Formula & Space group & Case & Theory & Bulk resistivity at room temperature [μΩ cm] & experimental value \\
\hline
BaPtSi3 & I4mm & - & DFT-PBEsol & 23.6 & - \\
Y2S & P63mc & on the lattice of Sc2S & DFT (r2SCAN) & 69.6 & - \\
SrAuIn$_2$Ge & No. 107 & - & DFT-PBEsol & 17.9 & - \\
V$_3$Zn & No. 123 & in the V$_3$Al lattice & DFT (r2SCAN) & 45.6 & - \\
Nb$_3$Mo$_5$ & No. 99 & - & DFT-PBEsol & 5.4 & - \\
AlB2-type zirconium diboride & - & - & DFT (r2SCAN) & 5.2 & resistivity = 10 μΩ cm (AlB2-type hexagonal, ceramic, 300 K, four-probe ac resistivity) \\
nickel monoboride & No. 194 & - & DFT (r2SCAN) & 16.2 & NiB (Cmcm): resistivity = 50 μΩ cm (298 K) \\
IrGe$_2$ & No. 58 & - & DFT-PBEsol & 28.5 & - \\
Lu$_3$AsS$_2$ & No. 164 & - & DFT-PBEsol & 22.9 & - \\
BaSrGa2Sn2 & P4mm & - & DFT (r2SCAN) & 60.2 & - \\
CaGaN & No. 129 & - & DFT-PBEsol & 13.2 & - \\
Sc$_2$InC & No. 166 & - & DFT (r2SCAN) & 20.4 & - \\